DFT results

According to PBEsol, ErAuCu4 (F-43m) (-1.2% biaxial strain in the (001) plane) has a crystallographic density Dx of 12.09 g/cm^3, an avg. NN distance rNN of 2.575 Å, a minimum first-shell distance around Cu of 2.425 Å, a longest Cu–neighbour distance in the first coordination sphere of 2.487 Å and a lattice strain perpendicular to the (001) planes of 1.287 %.
According to r²SCAN+D3(BJ), solid hydrogen peroxide (HO) (P41212) (remark: without LO-TO splitting) has a maximum zone-center phonon frequency (no LO-TO splitting) of 3353 cm^-1.
According to r²SCAN+D3(BJ), SrZrP2O8 (C2/m) has an effective mass of electrons of 1.91 m0.
At the mBEEF level, Pb2ZnS3 (Immm) shows an effective mass of electrons of 0.26 m0.
According to r2SCAN, Ta4Nb4CoRu (Cmmm) has a N(E) within ~0.4 eV of EF of 0.690 states/eV per atom, a spin polarization near the Fermi level of 10.14 %, a maximum zone-centre phonon frequency ω_max of the modelled cell of 247.3 cm^-1, a largest atomic spin magnetic moment of 1.547 Bohr magnetons and an excess enthalpy over a mechanical mixture of I4/mmm Ta2Nb2Ru and I4/mmm Ta2Nb2Co of -16.32 meV per atom.
At the PBEsol level, BaNiSn3 (I4mm) (-2% biaxial strain in the (001) plane) shows a N(E) within ~0.2 eV of EF of 0.335 states/eV per atom, an E(ε) − E(0) of 8.166 meV per atom and a ⟨σ∥⟩ (tension positive) of -2.711 GPa.
At the MS1 level, CuAuGaBO4 (I-4) shows an E_f of -1.15 eV per atom.
According to HSE06, rhombohedral LaFeO3 (R-3c) (+2.4% biaxial strain in the (0001) plane) has a largest atomic spin magnetic moment of 4.203 Bohr magnetons. Experimentally, unstrained LaFeO3 (Pnma) has an ordered moment of 4.4 μB (for Fe, 110 K, neutron powder diffraction).
At the r2SCAN level, GaAl2As3 (P31m) (remark: without LO-TO splitting) shows a maximum zone-center phonon frequency (no LO-TO splitting) of 360 cm^-1.
According to HSE06, AgIn (Amm2) (remark: doubtful) has a N(E) within ~0.2 eV of EF of 0.264 states/eV per atom.
At the HSE06 level, LaCa4Mg (P4/mmm) shows a mean atomic volume of 39.2 Å³ per atom.
At the optB88-vdW level, PdNi2AgSn2 (Cmmm) shows a N(E) within ~0.2 eV of EF of 0.539 states/eV per atom.
According to LAK, AlInGaBSb3As (Pm) (remark: doubtful: it includes the strain energy of another functional's geometry) has an E_f of 0.02 eV per atom.
According to PET-OMat-S (machine-learned potential), CaNa2SiSTe3 (Cm) has a mean atomic volume of 29.1 Å³ per atom.
According to HSE06, Sc2InAlN4 (P4mm) (+2.25% biaxial strain in the (001) plane) has a lattice strain perpendicular to the (001) planes of -1.647 %.
According to PET-OMat-S (machine-learned potential), SrCuZnGa (R3m) has an E_f of -0.25 eV per atom.